Simulation summary

In the lab, SrTe (Fm-3m) shows a smallest direct gap of 3.6 eV (optical spectroscopy). Calculations on rock-salt SrTe (Fm-3m) with HSE06@PBE yield a calculated minimum direct band gap of 3.330 eV.
Calculations on ordered CuAl0.5Ga0.5O2 (P-3m1) with GW (G₀W₀@PBE) yield a calculated minimum direct band gap of 3.252 eV.
With RPBE, we obtain for chalcopyrite BeGeP2 (-3% axial strain in the [001] direction) a calculated minimum direct band gap of 1.083 eV.
Experiment gives GaSb (P63mc) a band gap of 0.84 eV (nanostructure, monochromated valence EELS onset). Calculations on wurtzite GaSb (-0.5% axial strain in the [11-20] direction) with DFT (r2SCAN) (remark: doubtful: the cell may not be fully relaxed) yield a calculated minimum direct band gap of 0.445 eV.
With WC, we obtain for Cd3 Se1 Te2 (Imm2) (biaxial ε∥ = -1.5%, (010) plane) a calculated minimum direct band gap of 0.502 eV.
With DFT-PBEsol, we obtain for Nb1 O8 Si2 Y1 (I-4m2) a calculated minimum direct band gap of 2.669 eV.
With hybrid DFT (HSE06), we obtain for KSr2AsBr2 (P-6m2) (on the lattice of KSr2AsI2) a calculated minimum direct band gap of 0.910 eV.
Calculations on ZrOS (P-4m2) with GW (G₀W₀@PBEsol) yield a calculated minimum direct band gap of 2.417 eV.